With EAM (force field), we obtain for a tetragonal MgAg3(100) slab in I4/mmm (4.1 Å thick film) a surface formation energy of 0.78 J m-2. With GGA-PBEsol, we obtain for tetragonal Ba2TiSnO6 in P4/mmm a volume of 13.4 Å³/atom. With GGA-PBEsol, we obtain for the point defect V_O^{×} in monoclinic PdCu2O4 in C2/c (supercell size: 28 atoms) an average outward movement of the atoms coordinating the defect site of -0.009 Å and a greatest distance moved by any host atom of 0.323 Å. With GGA-PBEsol, we obtain for the (0001) surface of icosahedral boron arsenide (B6As) (7.9 Å thick film) a surface formation energy of 2.72 J m-2. Calculations on a tetragonal ordered LaGa0.5Al0.5O3(100) slab in I4/m (8.1 Å thick film) with GGA-PBEsol yield a surface formation energy of 1.22 J m-2. With PET-OMAD-S (machine-learned potential), we obtain for trigonal ordered Mg0.5Zn0.5Se in P3m1 a G_Hill of 17.77 GPa, a Young's modulus (Voigt–Reuss–Hill average) of 47.98 GPa, an elastic constant C11 of 78.66 GPa, an elastic constant C12 of 43.48 GPa, an elastic constant C13 of 35.55 GPa and an elastic constant C33 of 92.53 GPa. Calculations on Sn substituting for Tl in Tl in P63/mmc (1 in 36) with PBE+D3(BJ) yield a D(E) averaged from about 0.4 eV below to about 0.4 eV above EF of 0.414 states/eV per atom. With LAK, we obtain for the (001) surface of Cu2GaAlO4 in Pnnm (7.3 Å film) an ionization potential (IP) of 4.73 eV. With LDA, we obtain for an orthorhombic Ta2O5(010) slab in Pmmn (13.0 Å thick film) an ionization potential (IP) of 5.79 eV. Calculations on Sb2ScFeO6 in R3m with GGA-PBEsol (remark: not the ground state; doubtful) yield a CBM effective mass of 2.94 m_e. With GGA-PBEsol, we obtain for the point defect Ti_Zr in tetragonal Zr2TaC2N in I4/mmm (1 of 10 replaced) a D(E) averaged from about 0.4 eV below to about 0.4 eV above EF of 0.292 states/eV per atom. With GGA-PBE, we obtain for the point defect Ni_Cu in chalcopyrite CuAlS2 in I-42d (1 of 8 replaced) a substitutional energy of 0.73 eV. Calculations on a tetragonal AgInTe2(110) slab in I-42d (4.6 Å thick film) with r²SCAN yield an electron affinity (EA) of 3.81 eV. With rev-vdW-DF2, we obtain for a trigonal PbSi2(11-20) slab in P3m1 (6.3 Å thick film) (remark: doubtful: it includes the strain energy of another functional's geometry) a surface formation energy of 0.68 J m-2. With rVV10, we obtain for a neutral Se vacancy (site 2 of 4) in TiSnSe4 in P3m1 (24-atom cell) an average outward movement of the atoms coordinating the defect site of 0.014 Å and a greatest distance moved by any host atom of 0.264 Å. Calculations on the point defect B_N (site 2 of 3) in monoclinic Hf3CN2 in P2/m (1 of 8 replaced) with SevenNet-0 (machine-learned potential) yield a substitutional energy of 2.38 eV. Calculations on the (10-10) surface of SiGe5C6 in P31m (4.8 Å film) with GGA-PBEsol yield an electron affinity (EA) of 4.72 eV. With HSE06@PBE, we obtain for hexagonal SnSSe in P6_3mc a calculated Eg of 1.26 eV. Experiment gives SnSSe (alloy, P-3m1) a band gap of 1.59 eV (nanostructure, diffuse reflectance). Calculations on a tetragonal FeCoPd(100) slab in I4mm (7.2 Å thick film) with GGA-PBEsol (remark: doubtful: it includes the strain energy of another functional's geometry) yield a surface formation energy of 2.21 J m-2. Calculations on MgZnSn2O6 in R3 with MACE-MPA-0 (machine-learned potential) yield an elastic constant C44 of 43.10 GPa, a νH of 0.326, a vL (polycrystal) of 6.132 km s⁻¹, a transverse sound velocity vt of the polycrystalline aggregate of 3.114 km s⁻¹ and a Debye temperature derived from elastic moduli of 456.4 K. Calculations on trigonal MgCdZnO3 in P3m1 with r2SCAN+D4 (remark: doubtful: it includes the strain energy of another functional's geometry) yield an enthalpy of mixing ΔH_mix from the P-3m1 end members Mg2ZnO3 and Cd2ZnO3 of 26.68 meV atom⁻¹. With r²SCAN, we obtain for monoclinic AlIn2Ga3P6 in Cm an average distance from In to its 4 nearest neighbors of 2.593 Å and an average distance from Al to its 4 nearest neighbors of 2.434 Å. With GGA-PBEsol, we obtain for an orthorhombic Ag3Al(100) slab in Pmmn (9.2 Å thick film) (remark: doubtful) a D(E) averaged from about 0.2 eV below to about 0.2 eV above EF of 0.319 states/eV per atom. Calculations on orthorhombic ordered Zn0.5Cd0.5InAlO4 in Imm2 with GGA-PBE yield a volume of 12.1 Å³/atom. With r²SCAN, we obtain for Ta substituting for Nb in NbVO5 in Cm (1 in 4) (remark: doubtful) a substitutional energy of -0.61 eV. Calculations on orthorhombic TaWSi4 in Cmmm with r²SCAN yield an enthalpy of formation of -0.34 eV/atom. With LDA, we obtain for Fe substituting for Cu in AlCu in R-3m (1 in 16) a D(E) averaged from about 0.4 eV below to about 0.4 eV above EF of 0.370 states/eV per atom, a spin polarization near the Fermi level of -6.94 %, a total spin magnetic moment of the cell of 0.905 μB and a maximum spin magnetic moment on a single atom of 0.927 μB. Calculations on an orthorhombic CoNi2Cu3(110) slab in Pmmm (6.2 Å thick film) with GGA-PBEsol yield a D(E) averaged from about 0.2 eV below to about 0.2 eV above EF of 0.966 states/eV per atom, a spin polarization near the Fermi level of -63.42 % and a maximum spin magnetic moment on a single atom of 1.796 μB. With PET-OMat-S (machine-learned potential), we obtain for an orthorhombic SnSi2Ge3(010) slab in Imm2 (18.2 Å film with H-terminated surfaces) a surface formation energy with respect to the bulk and H2 molecules of 0.168 J m-2. Calculations on a cubic CoGe(110) slab in Pm-3m (10.2 Å thick film) with GGA-PBEsol yield a magnetization M of 0.26 μB/atom. With LDA, we obtain for the point defect Hf_Ta in rhombohedral ordered LiTa0.5Nb0.5O3 in R3 (1 of 4 replaced) a calculated widest band gap in the vicinity of the Fermi level of 3.438 eV and a calculated energy of the lowest unoccupied state relative to the highest occupied state of 0.000 eV. With r²SCAN, we obtain for a Si(111) slab (12.6 Å film with H-terminated surfaces) an ionization potential (IP) of 4.93 eV.